crystal, symmetry, case, theory, remark, electron affinity [eV], measured
RbPbI3, Pnma, "(010) surface, 7.1 Å film", GGA-PBEsol, -, 3.50, -
In2PSb (11-20) surface, "R3m, No. 160", slab thickness = 6.5 Å, GGA-PBEsol, -, 4.60, -
lead(II) sulfide, -, "(110) slab, about 8 Å thick, with germanium in place of the outermost lead", HSE, -, 4.33, -
SnGeO4, Pmn21, "(100) surface, 7.7 Å film", GGA-PBE, -, 6.08, -
WMoS3Te, -, sheet, r²SCAN, doubtful, 4.38, -
SnZnSe2, R3m, "sheet, 2 layers", LDA, doubtful, 5.83, -
germanium (111) surface, -, 16.6 Å thick hydrogen-passivated film, LDA, -, 3.42, -
CdZnS2, R3m, "(11-20) surface, 7.9 Å film", GGA-PBEsol, -, 4.05, -
scandium aluminate (100) surface, "C2/m, No. 12", slab thickness = 18.5 Å, GGA-PBEsol, -, 2.27, -
zinc-blende cadmium sulphide (110) surface, -, slab thickness = 10.3 Å, HSE06@PBE, -, 4.14, "CdS (P63mc): electron affinity = 4.8 eV (single crystal, photoemission)"
β-gallium(III) nitride (110) surface, -, slab thickness = 8.0 Å, HSE06@PBE, -, 4.06, "GaN (wurtzite, P63mc): electron affinity = 4.1 eV (298 K)"
palladium selenite, "P2_1/m, No. 11", "2D form, 2 ML", rev-vdW-DF2, -, 4.34, -
Ga6S2Se3Te, "Cm, No. 8", "2D form, 1-layer-thick film", HSE06@PBE, doubtful, 3.62, -
AlGa4P5 (100) surface, "Imm2, No. 44", slab thickness = 7.8 Å, SCAN, -, 4.13, -
wurtzite SiGe, P63mc, "(11-20) surface, 7.9 Å film, hydrogen-capped", LDA, -, 3.18, -
BiSbSe2Te, -, "neutral V_Se center (next to 2 Bi and 1 Sb) in a sheet, simulation box of 20 atoms", LDA, -, 4.74, -